We ran GGA-PBEsol on tetragonal AgInS$_{2}$ and found that its cell volume per atom is 24 Å^3/atom. As measured, AgInS2 (I-42d) has a volume of 24.16 Å³/atom (diffraction).
We ran PBE+D3 on tetragonal Na3PS4 (space group P-421c) and found that its cell volume per atom is 20 Å^3/atom. In experiments on Na3PS4 (P-421c), the volume is 21.44 Å³/atom (300 K, diffraction).
We ran revTPSS on MgB$_{4}$ (space group Pnma) and found that its cell volume per atom is 9 Å^3/atom. Experiment gives it a volume of 9.04 Å³/atom (diffraction).
When Ca$_{5}$(BO$_{3}$)$_{3}$F (space group Cm) is calculated with BEEF-vdW, the cell volume per atom is 13 Å^3/atom. Measurements on it find a volume of 12.59 Å³/atom (diffraction).
We ran revPBE on Ru2VGe (space group Fm-3m) and found that its cell volume per atom is 14 Å^3/atom.
When Tl$_{4}$PbTe$_{3}$ (space group I4/mcm) is calculated with r2SCAN+rVV10, the cell volume per atom is 32 Å^3/atom. In experiments on it, the volume is 31.96 Å³/atom (diffraction).
When Li2SO4·H2O (space group P21) is calculated with rVV10, the cell volume per atom is 10 Å^3/atom. In experiments on it, the volume is 10.33 Å³/atom (diffraction).
We ran PBE+D3 on SrO$_{2}$ (space group I4/mmm) and found that its cell volume per atom is 14 Å^3/atom. As measured, SrO2 (I4/mmm) has a volume of 13.76 Å³/atom (diffraction).
When CuHg(SeO$_{3}$)$_{2}$ (space group P2$_{1}$/c) is calculated with GGA-PBE (remark: it relaxed far from the starting structure), the cell volume per atom is 18 Å^3/atom. As measured, it has a volume of 14.51 Å³/atom (293 K, diffraction).
When filled skutterudite LaRu$_{4}$P$_{12}$ is calculated with LAK, the cell volume per atom is 16 Å^3/atom.
We ran vdW-DF-cx on alpha′-Ga$_{2}$S$_{3}$ (space group Cc) and found that its cell volume per atom is 21 Å^3/atom. When it is measured, the volume is 21.34 Å³/atom (294 K, diffraction).
When TaMn$_{2}$ Laves phase is calculated with vdW-DF-cx, the cell volume per atom is 13 Å^3/atom. When it is measured, the volume is 13.26 Å³/atom (diffraction).
We ran rev-vdW-DF2 on rock-salt HfN (space group Fm-3m) and found that its cell volume per atom is 12 Å^3/atom. As measured, it has a volume of 11.53 Å³/atom (diffraction).
When MgCr2O4 (space group Cmcm) is calculated with r²SCAN, the cell volume per atom is 9 Å^3/atom. In experiments on MgCr2O4 (Fd-3m), the volume is 10.32 Å³/atom (293 K, diffraction).
We ran vdW-DF-cx on cubic praseodymium ruthenium phosphide PrRu4P12 (space group Im-3) and found that its cell volume per atom is 15 Å^3/atom.
We ran revPBE+D3 on Nb$_{2}$AlC MAX phase and found that its cell volume per atom is 14 Å^3/atom.
When CaF2-type CoSi$_{2}$ is calculated with HSE06+D3, the cell volume per atom is 12 Å^3/atom. When CoSi2 (Fm-3m) is measured, the volume is 12.87 Å³/atom (diffraction).
We ran GGA-PBEsol on rock-salt CoO and found that its cell volume per atom is 9 Å^3/atom. Experimentally, it has a volume of 9.65 Å³/atom (diffraction).
We ran OFR2 on L12 FePd$_{3}$ (space group Pm-3m) and found that its cell volume per atom is 14 Å^3/atom.
When zinc-blende MgS is calculated with B3LYP, the cell volume per atom is 23 Å^3/atom. When MgS (Fm-3m) is measured, the volume is 17.61 Å³/atom (diffraction).
When Fe$_{2}$VSn (space group Fm-3m) is calculated with optB86b-vdW, the cell volume per atom is 13 Å^3/atom. As measured, it has a volume of 13.23 Å³/atom (diffraction).
We ran r²SCAN on alpha-GdC$_{2}$ and found that its cell volume per atom is 15 Å^3/atom.
When Hf3Si2 (space group P4/mbm) is calculated with r2SCAN+rVV10, the cell volume per atom is 18 Å^3/atom.
We ran r2SCAN+D3 on NdAlO3 (space group R-3c) and found that its cell volume per atom is 11 Å^3/atom. As measured, it has a volume of 10.69 Å³/atom (diffraction).